DFT results

Task: estimate the DFT-r2SCAN result for Ru2Si (Fm-3m, No. 225).
Answer: volume per atom 15 Å³/atom

Task: estimate the DFT-r2SCAN result for LiRh2As (Fm-3m, No. 225).
Answer: ΔE_f -0.6 eV/atom

Q: What does DFT-HSE06 give for BiS2 (bismuth disulfide) (C2/m, No. 12)?
A: The theoretical energy band gap is 1.7 eV.
Experimentally, it has a band gap of 1.1 eV (monoclinic high-pressure phase, powder, UV-Vis-NIR spectroscopy).

Q: What does G0W0 from r2SCAN, with spin-orbit coupling where it matters, at 300 K give for 2H-gallium(III) antimonide?
A: The hole DOS effective mass (G0W0) is 0.21 m_0.

Q: What does r2SCAN+rVV10 give for LiScAl2 (Fm-3m)?
A: The ΔE_f is -0.3 eV/atom.

Task: estimate the PBEsol with the coupling to phonons result for Pb3Sn (P6_3/mmc, No. 194).
Answer: γ 11.41 mJ/(mol K²)

Task: estimate the DFT-r2SCAN result for CaNiGe2 (Cmcm, No. 63).
Answer: bulk modulus 85 GPa

Task: estimate the r2SCAN+rVV10 result for BaCdGeS4 (Ama2).
Answer: shear modulus G 18 GPa and modulus of elasticity 47 GPa

Q: What does DFT-r2SCAN give for Fe2BeAs2 (P21/m)?
A: The shear modulus G is 44 GPa and the modulus of elasticity is 112 GPa.

Task: estimate the r2SCAN+rVV10 result for CdAu2SiTe4 (I-42m).
Answer: ρ 7.14 g/cm3, cohesion energy 3.08 eV/atom and density of states at the Fermi level 0.002 per eV per atom

Q: What does DFT-r2SCAN give for the (001) surface of SrPt4P6 (C2/c) (remark: may be polar)?
A: The surface energy σ is 1.4 J/m2.

Q: What does r2SCAN+rVV10 give for (NH4)3RbGe4Br12 (P1, No. 1)?
A: The ΔE_f is -0.7 eV/atom.

Q: What does rev-vdW-DF2 give for KTlF2 (P4/nmm)?
A: The magnetic moment is 0.0 μ_B/atom.

Q: What does DFT-r2SCAN give for Sc4P3S (Pm-3m, No. 221)?
A: The bulk modulus is 105 GPa.

Q: What does r2SCAN+rVV10 give for Tl3Ge3S2 (P-3m1)?
A: The shear modulus G is 19 GPa and the modulus of elasticity is 47 GPa.

Task: estimate the DFT-r2SCAN result for ZnGa4As4S (R3m).
Answer: bulk modulus 73 GPa

Task: estimate the DFT-HSE06 result for Cd2SnGeO6 (R3).
Answer: ΔE_f -1.5 eV/atom

Task: estimate the Boltzmann equation in PBEsol result for SrPb4Se5 (I4/m) (temperature: 300).
Answer: PBEsol-BTE ⟨κ_lat⟩ at 300 K 1.50 W/m-K, smallest eigenvalue of κ_lat (PBEsol, phonon BTE, T = 300 K) 1.37 W/m-K, max/min anisotropy ratio of κ_lat at 300 K from Boltzmann transport calculations using the PBEsol functional 1.28, phonon ⟨Γ/ω⟩ at 300 K (PBEsol, BTE) 5.55 % and interband tunnelling share of κ_lat at 300 K (Boltzmann equation, PBEsol functional) 16.15 %

Q: What does r2SCAN+U give for NiMo(BO3)2 (R-3) (temperature: 300) (remark: without scattering by spins)?
A: The largest eigenvalue of κ_lat (r2SCAN+U, phonon BTE, T = 300 K) is 18.58 W/m-K, the average lattice thermal conductivity of the isotopically pure crystal at 300 K (BTE, r2SCAN+U) is 18.08 W/m-K, the r2SCAN+U phonon thermal conductivity in the a direction at 300 K from Boltzmann transport theory is 18.58 W/m-K, the r2SCAN+U phonon thermal conductivity in the b direction at 300 K from the Boltzmann transport equation is 18.58 W/m-K and the κ_ph ∥ c (300 K, BTE, r2SCAN with Hubbard U) is 14.94 W/m-K.

Q: What does r2SCAN+rVV10 give for hexagonal cadmium monosulfide?
A: The magnetic moment is 0.0 μ_B/atom.

Q: What does DFT-r2SCAN give for ScAlO3 (scandium orthoaluminate) (C2/m, No. 12) (temperature: 300, grain: 20)?
A: The κ_L,c(300 K) from DFT (r2SCAN) + phonon BTE is 23.92 W/m-K.

Q: What does r2SCAN+rVV10 give for Sr2Th2As3P (R-3m, No. 166)?
A: The magnetic moment is 0.0 μ_B/atom.

Task: estimate the r2SCAN+rVV10 result for CuAlGeSiN4 (Pc, No. 7).
Answer: ρ 4.97 g/cm3 and cohesion energy 5.30 eV/atom

Task: estimate the r2SCAN+rVV10 result for InSb2S4Cl (C2/m, No. 12).
Answer: static dielectric constant 53